Calculated properties

1. FeCo2Al (Fm-3m): WC electronic density of states near the Fermi level (within about 0.4 eV) 0.448 states/eV per atom, near-E_F spin polarization -2.20 %, largest single-site spin moment (m_max) 2.725 μB; vs experiment: CoFe0.5Al0.5 (Pm-3m): ordered moment = 2.68 μB (film, 10 nm, for Fe, 300 K, XMCD sum rules)
2. Zr2PdAuGa2 (P-3m1), 2 + 2 superlattice: r2SCAN elastic-constant Debye temperature T_D 308.5 K
3. Cu1 Li1 O2 Sr1 (P4̄m2), 2 + 2 superlattice: PBE0 theoretical bandgap energy 4.05 eV
4. Ru3 Ti4 W1 (P4/mmm): LDA electronic density of states near the Fermi level (within about 0.4 eV) 0.556 states/eV per atom
5. CuHg2BSe2S2 (P-4), 2 + 2 superlattice: MACE-MPA-0+D3(BJ) (machine-learned potential) B_0 69 GPa
6. Hf3 Ni1 Pt2 (P2₁/m): r2SCAN average distance from Hf to its 7 nearest neighbors 2.779 angstrom
7. Cu4 Ge1 S2 Sn1 Te4 (Pmm2), 1 + 1 superlattice: r2SCAN V/N 24.7 Å3/atom
8. Ge1 Ni1 Si1 (P4/mmm), 2 + 2 superlattice: HSE06 theoretical bandgap energy 0.00 eV